Experimentally, Sn (alpha-Sn, diamond structure, Fd-3m) has a highest zone-centre phonon of 197 cm⁻¹ (film, Raman spectroscopy). Within MACE-MPA-0 (machine-learned potential), alpha-Sn (+3% isotropic strain within the (001) plane) (remark: without LO-TO splitting) is found to have a top zone-centre optical mode of 158 1/cm.

Within PET-MAD-S 1.6 (machine-learned potential), D022 TiAl3 (space group I4/mmm) (remark: without LO-TO splitting) is found to have a top zone-centre optical mode of 345 1/cm.

Within SevenNet-0 (machine-learned potential), ordered Hf0.75Zr0.25N (space group P-6m2, hexagonal) (remark: without LO-TO splitting) is found to have a top zone-centre optical mode of 630 1/cm.

ZnSiO3 (space group R-3c, rhombohedral) was studied in MACE-MPA-0 (machine-learned potential) (remark: without LO-TO splitting), where its top zone-centre optical mode equals 989 1/cm.